First-principles data

CaZnHf2O6 (R-3) by hybrid DFT (HSE06) → calculated VBM–CBM gap 5.78 eV
Hf5ZnB8 (R-3m) by DFT (r2SCAN) → calculated VBM–CBM gap 0.00 eV
perovskite CaHfO3, start: r²SCAN by GW (G0W0@r²SCAN) → calculated VBM–CBM gap 6.88 eV
L12 TaCo3 (Pm-3m) by DFT (r2SCAN) → calculated VBM–CBM gap 0.00 eV
hexagonal Ti5Si3 by DFT (r2SCAN) → calculated VBM–CBM gap 0.00 eV [lab value: band gap 0 eV (metallic, no gap)]
cubic BN by HSE06+D3 → calculated VBM–CBM gap 5.83 eV [lab value: band gap 6.4 eV (zincblende, 300 K, indirect)]
diamond-cubic Ge by G0W0 with spin-orbit coupling → calculated VBM–CBM gap 0.67 eV
Ba11SnO12 (Cm) by DFT (PBEsol) → calculated VBM–CBM gap 1.27 eV
Rb4Ge9 (I4mm) by G0W0 with spin-orbit coupling → calculated VBM–CBM gap 1.95 eV
LuScO3 (R3c) by DD-RSH-CAM with spin-orbit coupling → calculated VBM–CBM gap 7.59 eV
LaSBr (Pnma) by r²SCAN+rVV10 → calculated VBM–CBM gap 2.85 eV
SrCu2SiS4 (P3121) by DD-r²SCANH with spin-orbit coupling → calculated VBM–CBM gap 3.51 eV [lab value: band gap 3.04 eV (powder, 295 K, diffuse reflectance)]
Ti4Ta9V5Ge6C12 (Cm) by DFT (r2SCAN) → calculated VBM–CBM gap 0.00 eV
BeGeN2 (Pna21) by DFT (r2SCAN) → calculated VBM–CBM gap 4.05 eV [lab value: BeGeN2 (Pmc21): band gap 4.9 eV (powder, diffuse reflectance)]
ScNbBC (Cmcm) by DFT (r2SCAN) → calculated VBM–CBM gap 0.00 eV
calcium ferrite-type CaAl2O4 (Pnma) by DFT (r2SCAN) → calculated VBM–CBM gap 5.47 eV
HfZr2O3 (P-62c) by hybrid DFT (HSE06) → calculated VBM–CBM gap 0.00 eV
YB2C2 (P4/mbm) by DFT (r2SCAN) → calculated VBM–CBM gap 0.00 eV [lab value: band gap 0 eV (a metal, no gap)]
YScO3 (R-3) by DD-RSH-CAM with spin-orbit coupling → calculated VBM–CBM gap 7.59 eV [lab value: YScO3 (amorphous): band gap 6.0 eV (film)]
LiGa2VN4 (Pmn21) by DFT (PBEsol) → calculated VBM–CBM gap 2.07 eV
V5CoSi2 (P-4m2) by DFT (r2SCAN) → calculated VBM–CBM gap 0.00 eV
Bi2Re3O12 (P4/mmm) by DFT (r2SCAN) → calculated VBM–CBM gap 0.00 eV
CaPdO3 (Pnma) by hybrid DFT (HSE06) → calculated VBM–CBM gap 1.56 eV
Mo2NiB2 (Immm) by DFT (r2SCAN) → calculated VBM–CBM gap 0.00 eV [lab value: band gap 0 eV (metallic, no gap)]
TeO3 (Im-3) by DD-RSH-CAM with spin-orbit coupling → calculated VBM–CBM gap 4.00 eV [lab value: TeO3 (VF3-type rhombohedral (phase I, beta-TeO3), R-3c): band gap 3.25 eV (powder)]
Zn8TeSe2S5 (C2) by DD-r²SCANH with spin-orbit coupling → calculated VBM–CBM gap 3.14 eV
FeTi2O5F (I41md) by r²SCAN+U → calculated VBM–CBM gap 2.45 eV
HgCd2ZnS4 (Pmn21) by hybrid DFT (HSE06) → calculated VBM–CBM gap 1.90 eV
ZnSc4N3 (P63/mmc) by DFT (r2SCAN) → calculated VBM–CBM gap 0.00 eV
Ge2Si2O7 (C2/c) by hybrid DFT (HSE06) → calculated VBM–CBM gap 6.04 eV
normal spinel Mg2SnO4 by DD-r²SCANH with spin-orbit coupling → calculated VBM–CBM gap 5.19 eV
Sc5Ti6B10C6 (P-3m1) by r²SCAN+rVV10 → calculated VBM–CBM gap 0.00 eV